{"compound": "stannite Ag2CdGeSe4", "space_group": "I-42m, #121", "method": "HSE06", "electron effective mass [m_0]": 0.10}
{"compound": "Ba2CN2Br2", "space_group": "C2/m, #12", "system": "-1% biaxial strain in the (001) plane", "method": "DD-RSH-CAM+SOC", "computed lowest direct bandgap [eV]": 6.657}
{"compound": "Y4In3GaSe2", "space_group": "Pm, #6", "method": "PBEsol", "remark": "without LO-TO splitting", "ω_max(Γ) [1/cm]": 234}
{"compound": "Al5P2As3", "space_group": "I-4m2", "system": "+2% biaxial strain in the (110) plane, other dimensions held", "method": "HSE06", "computed band gap [eV]": 2.05}
{"compound": "β-NiAl", "system": "+2% uniaxial strain along [110]", "method": "r²SCAN", "D(E) averaged from about 0.2 eV below to about 0.2 eV above E_F [states/eV per atom]": 0.412, "avg. Fermi velocity v_F [10⁵ m/s]": 7.045, "strain energy [meV/atom]": 3.873, "uniaxial stress (tension positive) [GPa]": 5.223}
{"compound": "perovskite YRuO3", "experiment": "ordered moment 0.33 μB (for Ru, 1.7 K, neutron powder diffraction)", "method": "MS-PBEl", "D(E) averaged from about 0.4 eV below to about 0.4 eV above E_F [states/eV per atom]": 0.426, "spin polarisation near the Fermi level [%]": -52.36, "largest local magnetic moment (spin contribution) [Bohr magnetons]": 0.761}
{"compound": "Ti2PtS4Se2", "space_group": "P3m1, #156", "method": "LDA", "remark": "doubtful: it includes the strain energy of another functional's geometry", "ΔE_f [eV atom⁻¹]": -1.05}
{"compound": "MgSe", "space_group": "Pmmn, #59", "experiment": "MgSe (zinc blende, F-43m): band gap 4.05 eV (300 K)", "method": "mBJ", "computed lowest direct bandgap [eV]": 4.054}
{"compound": "MgZnSSe", "space_group": "Pmm2", "method": "SCAN0", "computed lowest direct bandgap [eV]": 4.148}
{"compound": "scheelite-type BaWO4", "space_group": "I41/a", "system": "started as C2/c", "method": "r²SCAN", "volume [A^3/atom]": 16.9}
{"compound": "InAl2As3", "space_group": "I-4m2, #119", "method": "GFN1-xTB (tight binding)", "remark": "doubtful: it relaxed to a cell whose proportions differ from the given one's by over 8%", "volume [A^3/atom]": 23.0}
{"compound": "Pb2HgSn3Se6", "space_group": "C2/m, #12", "method": "HSE06", "computed band gap [eV]": 0.54}
{"compound": "HfZrRu2As2", "space_group": "P-4m2, #115", "method": "LDA", "remark": "doubtful: it includes the strain energy of another functional's geometry", "ΔE_f [eV atom⁻¹]": -0.54}
{"compound": "AgAlCl3Br", "space_group": "P1, #1", "method": "G0W0+BSE", "binding energy E_bind of the lowest momentum-direct exciton [eV]": 1.554, "lowest optically allowed excitonic transition energy [eV]": 5.059, "n_BSE(589 nm)": 1.706}
{"compound": "Y4SbP2Se", "space_group": "P2/m, #10", "method": "PBEsol", "remark": "without LO-TO splitting", "ω_max(Γ) [1/cm]": 298}
{"compound": "PbZnSSe", "space_group": "P6_3mc, #186", "method": "PBEsol", "ΔE_f [eV atom⁻¹]": -0.47}